CoRu2B2 (201) [P4/mbm] by DFT-r2SCAN => work function φ 5.15 eV
SrRhCu [Imma] by DFT-r2SCAN => density ρ 7.60 g/cc, energy relative to competing phases 15 meV/atom, atomization energy per atom 3.91 eV per atom, density of states at the Fermi energy 0.63 per eV per atom
ZrFe2P12 (10-1) [C2/c] by DFT-r2SCAN (remark: on (10−1), next to P) => ΔE‡_diss(NH3*, r²SCAN) 0.74 eV, r2SCAN dissociative adsorption energy of NH3 (adjacent fragments) -0.62 eV, r2SCAN saddle-point energy for NH3 dissociation -0.079 eV
FeC3O3S [P-1] by r2SCAN+rVV10 => density ρ 2.24 g/cc, energy relative to competing phases 300 meV/atom, atomization energy per atom 5.62 eV per atom
ZrNb2Te6 [P-31m] by rev-vdW-DF2 => calculated energy gap 0.00 eV
Hf2Sb3Te [Pnnm] by r2SCAN+rVV10 => density ρ 9.70 g/cc, energy relative to competing phases 112 meV/atom, atomization energy per atom 4.56 eV per atom, density of states at the Fermi energy 0.37 per eV per atom
Ba3PbN [P63/mmc] by DFT-r2SCAN => net magnetization 0.18 μB/atom
Ir2ZrSi (100) [Cmcm], slab: large by RPBE => DFT-RPBE adsorption energy E_ads of H -0.61 eV, OH adsorption energy (RPBE) -1.434 eV, E_ads(H) − E_ads(OH) (RPBE) 0.82 eV
Lu12Y11AgO24(O2)12 (010) [Cm] by DFT-r2SCAN => surface energy 1.47 J/m2
Sr3Ga2As4 (001) [C2/c] by DFT-r2SCAN => surface energy 0.60 J/m2
TlSb [C2/m] by rev-vdW-DF2 => cell volume per atom 31.9 Å3/atom; vs expt.: TlSb (Pm-3m): volume = 28.76 Å³/atom (diffraction)
LiGeTaO5 (11-2) [C2/c] by DFT-r2SCAN => IP 7.76 eV
Li3CuO3 [P42/mnm] by an optimally tuned hybrid (PBE-based, with a spin-orbit correction) => calculated direct–fundamental bandgap difference (optimally tuned hybrid functional) 0.15 eV
Er2MgTe4 [Fd-3m] by r2SCAN+rVV10 => density ρ 6.07 g/cc, energy relative to competing phases 11 meV/atom
BaIrAs2 [Cmcm] by r2SCAN+rVV10 => formation energy from the elements -0.85 eV per atom
PdSe [P42/mbc], interstitial Ag (Ag_i) by the study of a defect (r2SCAN, against HSE06's band edges) => formation energy of the defect with the Fermi level at mid-gap, under growth conditions that favour it 0.61 eV, ΔE_f of the interstitial (E_F at mid-gap, μ of the pure element) 0.60 eV
Th2SnN2 [I4/mmm] by DFT-r2SCAN => bulk modulus B 62 GPa
In5As3S3 (010) [Cm] by r2SCAN+rVV10 => surface energy 0.64 J/m2
olivine-type Mg2GeSe4 by r2SCAN+U, scaled to measurement => r²SCAN+U emission energy E_em of Mn²⁺ 1.73 eV
alpha-ThSi2-type LaSi2, ISPIN = 1 by DFT-r2SCAN => density ρ 4.94 g/cc, atomization energy per atom 5.13 eV per atom, density of states at the Fermi energy 0.445 per eV per atom; vs expt.: LaSi2 (α-ThSi2 type, I41/amd): density = 5.05 g/cm³
KAgCO3 [Ibca] by PBE0 => PBE0 band gap 4.55 eV
As3Se4 [C2/m] by RPBE (remark: on (11−2)) => double-layer capacitance (RPBE) 12.1 μF/cm², RPBE potential of zero charge U_PZC -0.26 V
ordered Mg0.8Zn0.2Se [R3m], substitutional Ge on the Se site (Ge_Se) by r2SCAN+rVV10, against HSE06's band edges => donor depth below E_c 1.89 eV, acceptor transition level relative to the valence band maximum 2.24 eV, ionization energy of the deepest defect level, measured from the nearer band edge 1.16 eV
AgAu3In4Te8 [P1] by r2SCAN+rVV10 => formation energy from the elements -0.26 eV per atom